C9H4Cl6O4 (P21): calculated and measured properties

Volume
- measured: 15.02 Å³/atom (173 K, diffraction)
- calculated, r2SCAN+rVV10: 14.47 Å³/atom